Simulation summary

[rigid-ion Morse (force field)] orthorhombic BaTiO3, (010) in-plane biaxial strain of -3% (remark: doubtful): cell volume per atom = 12 A^3/atom [experimental value: unstrained BaTiO3 (Amm2): volume = 12.87 Å³/atom (diffraction)]
[SevenNet-l3i5 (machine-learned potential)] trigonal NiHgAsBr (P3m1) (remark: doubtful: it relaxed to a cell whose proportions differ from the given one's by over 8%): second-order elastic constant C44 = 8.92 GPa, ν (Hill average) = 0.432, longitudinal sound velocity v_l (polycrystalline) = 3.138 km/s, S-wave velocity of the polycrystalline material = 1.089 km/s, θ_D from elastic constants = 128.7 K
[DFT-PBE] orthorhombic ordered CsSnBr1.5I1.5 (Pmmm): a = 5.881 Å, lattice parameter b = 6.144 Å, unit cell dimension c = 12.64 Å, ρ = 4.084 g/cm3, mean NN distance = 3.263 Å
[DFT-PBE] monoclinic ordered In0.5Ga0.5Se0.5Te0.5 (Cm): density of states within about 0.4 eV of the Fermi energy = 0.402 states/eV per atom
[DFT-PBEsol] tetragonal HfZr2NbO8 (P-4m2), (110) in-plane biaxial strain of -3%: cell volume per atom = 10 A^3/atom
[revPBE+D3(BJ)] MgHgS2 (P4/mmm): cell volume per atom = 19 A^3/atom
[DFT-r2SCAN] triclinic ordered Sn0.25Si0.75O2 (P1), constrained to the Si3GeO8 lattice: mean NN distance = 1.642 Å, average distance from the Sn site to its 4 nearest neighbors = 1.935 Å
[DFT (LDA)] tetragonal ordered Hf0.5Zr0.5SiO4 (I-4m2) (remark: without LO-TO splitting): ω_max(Γ) = 1026 cm⁻¹ [experimental value: Hf0.5Zr0.5SiO4 (alloy, I41/amd): highest zone-centre phonon = 1014 cm⁻¹ (Raman spectroscopy)]
[WC] Co4GaGe3 (Pmc21), at 6 GPa: calculated band gap = 0.0 eV
[DFT-PBEsol] trigonal ordered Mg0.5Zn0.5O (P3m1): cell volume per atom = 12 A^3/atom
[DFT-r2SCAN] hexagonal Ti (P6/mmm), (10-10) in-plane biaxial strain of +1%: softest optical mode frequency at q = 0 (negative if unstable) = 147.8 cm⁻¹
[DFT-PBE] η2-AlCu (C2/m): shortest Al nearest-neighbour distance = 2.407 Å, d_max from Al to its first coordination shell = 3.086 Å
[rev-vdW-DF2] Ge4SSe3 (P21), +2.4% uniaxial strain along [010], other dimensions held: mean NN distance = 2.546 Å, shortest Ge nearest-neighbour distance = 2.462 Å, d_max from Ge to its first coordination shell = 2.621 Å
[DFT-PBEsol] spinel Sn2SiN4: VRH shear modulus G = 145.7 GPa, Hill-averaged Young's modulus = 357.3 GPa, second-order elastic constant C11 = 373.9 GPa, second-order elastic constant C12 = 139.3 GPa, second-order elastic constant C44 = 168.5 GPa
[DFT-HSE06] trigonal ordered Ge0.5Si0.5P (P3m1), P = 1 GPa: calculated minimum vertical band gap = 1.623 eV
[rigid-ion Morse (force field)] tetragonal CaCoO2 (P4/mmm), under uniaxial strain of +1.6% in the [100] direction, other dimensions fixed: E_strain = 2.482 meV/atom, uniaxial stress σ (positive in tension) = 3.955 GPa
[DFT-r2SCAN] TaSbO5 (I4mm): calculated minimum vertical band gap = 2.499 eV
[MACE-MPA-0 (machine-learned potential)] PdNiSi2 (Pmc21), +2% biaxial strain in the (100) plane: E_strain = 5.306 meV/atom, average of the two in-plane principal stresses (tension taken as positive) = 3.183 GPa
[PBE+D3(BJ)] trigonal ordered MoS1.5Se0.5 (P3m1): effective mass of electrons = 0.57 m₀
[DFT-PBEsol] RhAgCu2 (Pmm2): ρ = 10.43 g/cm3, mean NN distance = 2.608 Å, a = 2.670 Å, lattice parameter b = 4.271 Å, unit cell dimension c = 4.717 Å, average distance from the Rh site to its 12 nearest neighbors = 2.655 Å
[PBE+U] orthorhombic Tl4HgVO5 (Cmcm): cell volume per atom = 19 A^3/atom
[DFT-r2SCAN] hexagonal Zn4InGaO7 (P63/mmc), +2.4% biaxial (0001) strain at constant perpendicular cell length: calculated minimum vertical band gap = 1.313 eV
[rVV10] rhombohedral YScAl2N4 (R-3m): effective mass of electrons = 0.34 m₀
[DFT-PBEsol] tetragonal ordered Hf0.5Zr0.5C (P4/mmm): a = 3.282 Å, unit cell dimension c = 4.640 Å, ρ = 9.763 g/cm3, mean NN distance = 2.320 Å
[DFT-PBE] tetragonal HfNbGe2O8 (I-4m2): cell volume per atom = 12 A^3/atom
[SevenNet-0+D3(BJ) (machine-learned potential)] cubic perovskite PbGeO3, ε_[001] = +1%, uniaxial: E_strain = 0.573 meV/atom, uniaxial stress σ (positive in tension) = 1.574 GPa
[GFN1-xTB (tight binding)] trigonal NbSSe (P3m1): cell volume per atom = 17 A^3/atom
[DFT-PBE] monoclinic ordered In0.5Ga0.5N (Cm), ε_[100] = -1.5%, uniaxial: effective mass of electrons = 0.05 m₀
[DFT-PBE] orthorhombic HfNb3O8 (Immm): density of states within about 0.4 eV of the Fermi energy = 0.555 states/eV per atom
[DFT-PBE] monoclinic ordered Si0.5Ge0.25Sn0.25 (Cm), ε_[100] = -3.6%, uniaxial: density of states within about 0.4 eV of the Fermi energy = 0.120 states/eV per atom, E_strain = 11.49 meV/atom, uniaxial stress σ (positive in tension) = -4.061 GPa
[PET-OMat-S (machine-learned potential)] MnCo6Ni5 (P3m1): softest optical mode frequency at q = 0 (negative if unstable) = 37.87 cm⁻¹
[SevenNet-0 (machine-learned potential)] tetragonal MnCo2Pd (P4mm) (remark: doubtful: it relaxed to a cell whose proportions differ from the given one's by over 8%): enthalpy of formation = 0.0 eV/atom